CuReO4 (I41cd): calculated and measured properties

### Lattice constant a
| source | value | notes |
|---|---|---|
| r²SCAN | 13.78 Å | calculated |
| expt. | 13.697 Å | single crystal, single-crystal X-ray diffraction |

### Lattice constant c
| source | value | notes |
|---|---|---|
| r²SCAN | 7.529 Å | calculated |
| expt. | 7.773 Å | single crystal, single-crystal X-ray diffraction |

### Bulk modulus
| source | value | notes |
|---|---|---|
| MACE-MPA-0+D3(BJ) (machine-learned potential) | 41.15 GPa | calculated |
| PBEsol | 44.31 GPa | calculated |
| PBE0 | 34.54 GPa | calculated |
| HSE06 | 34.85 GPa | calculated |
| r²SCAN | 44.96 GPa | calculated |
| expt. | 26 GPa | 295 K, synchrotron X-ray diffraction in a diamond anvil cell with helium |